Computed values

compound; space group; measured; functional; remark; result
ZnMo2O5; Cc, No. 9; -; r2SCAN meta-GGA; -; volume 11.1 Å³/atom
TiW2O7; C2/c, No. 15; -; HSE06+D3; -; net moment 0.20 μB/atom
CuInZrTe4; Pm, No. 6; -; r2SCAN+rVV10; -; energy of formation -0.58 eV/atom
Hf2MnIn; P4/mmm, No. 123; -; r2SCAN meta-GGA; -; bulk modulus 130 GPa
manganese dioxide; P-31m, No. 162; MnO2 (P42/mnm): volume 9.25 Å³/atom (diffraction); r2SCAN meta-GGA; -; volume 8.9 Å³/atom
CoNi3Ge2; P21/m, No. 11; -; r2SCAN meta-GGA; -; "density 9.18 g/cm³; energy above competing phases 42 meV/atom; cohesive energy 4.59 eV/atom; states at Fermi level 0.42 per eV per atom"
cesium oxide; Fm-3m, No. 225; "Cs2O (R-3m): cohesive energy 179 kcal/mol (298 K); Cs2O (hexagonal, R-3m): density 4.65 g/cm³ (298 K)"; r2SCAN meta-GGA; -; "density 5.04 g/cm³; energy above competing phases 76 meV/atom; cohesive energy 2.44 eV/atom"
Ta3Ni9Al4; Pm-3m, No. 221; -; r2SCAN meta-GGA; -; net moment 0.00 μB/atom
Pb2TiO4; P4/nmm, No. 129; -; r2SCAN+rVV10; -; net moment 0.03 μB/atom
Ga3S7; Cc, No. 9; -; r2SCAN+rVV10; -; energy of formation -0.59 eV/atom
MnSnVO6; Pbcn, No. 60; -; r2SCAN+U+rVV10; -; "largest atomic moment 2.56 μB; magnetisation 0.51 T; lead of parallel spins over the best other order 3 meV per magnetic atom"
Ni2NbSi; I4/mmm; -; r2SCAN meta-GGA; the magnetic order is undecided; "largest atomic moment 0.47 μB; magnetisation 0.22 T; size of the spin polarisation at Fermi level 36 %; lead of parallel spins over the best other order 2 meV per magnetic atom"